First-principles data

Q: What does r²SCAN give for LiMgVO4 [I212121]?
A: The calculated least direct gap is 3.86 eV.
In the lab, LiMgVO4 (Cmcm) shows a band gap of 3.43 eV (powder, UV-Vis diffuse reflectance).

Q: What does HSE give for Na2BaSnS4 [I-42d]?
A: The calculated least direct gap is 2.87 eV.
Experiment gives it a band gap of 3.27 eV (tetragonal, single crystal).

Task: estimate the r2SCAN+U result for SrNiCo2O6 [P-31m].
Answer: calculated least direct gap 1.89 eV

Task: estimate the HSE06+D3 result for Cd3IBr5 [Cm].
Answer: calculated least direct gap 3.88 eV, density 5.43 g/cm³ and energy above competing phases 6 meV/atom

Task: estimate the HSE result for RbI2Br [Pnma].
Answer: calculated least direct gap 2.79 eV and calculated band gap with spin-orbit coupling 2.54 eV

Task: estimate the HSE result for HfNI [R-3m].
Answer: calculated least direct gap 2.95 eV

Task: estimate the r2SCAN+rVV10 result for RbAuI3 [C2/m].
Answer: calculated least direct gap 0.65 eV

Task: estimate the HSE result for NiPtP4 [P21/c].
Answer: calculated least direct gap 0.89 eV

Task: estimate the HSE result for PtSe2 [Fd-3m].
Answer: calculated least direct gap 1.59 eV

Task: estimate the HSE result for CdClF [Pnma].
Answer: calculated least direct gap 4.58 eV

Task: estimate the HSE result for AgNbO3 [C2/m].
Answer: calculated least direct gap 3.33 eV
Experimentally, AgNbO3 (Pbcm) has a band gap of 2.8 eV (polycrystal, UV-vis absorption).

Q: What does HSE give for CsCuH2 [C2/c]?
A: The calculated least direct gap is 2.32 eV.